DFT results

PBE+SOC predicts that CsCl-type CoAl (remark: without LO-TO splitting) has a highest zone-center phonon frequency of 327 cm-1.
PBE+D3(BJ) predicts that zinc-blende ZnTe (remark: without LO-TO splitting) has a highest zone-center phonon frequency of 184 cm-1. Experimentally, it has a highest zone-centre phonon of 177 cm⁻¹ (zinc blende, single crystal, 300 K, off-resonance Raman).
DFT (LDA) gives ordered Hg0.5Zn0.5S (P3m1) (remark: without LO-TO splitting) a highest zone-center phonon frequency of 338 cm-1.
PET-MAD-S 1.6 (machine-learned potential) predicts that ordered Ge0.25Si0.75 (R3m) (remark: without LO-TO splitting) has a highest zone-center phonon frequency of 495 cm-1. Experimentally, Ge0.25Si0.75 (diamond-type random alloy, Fd-3m) has a highest zone-centre phonon of 502 cm⁻¹ (film, 300 K, Raman scattering).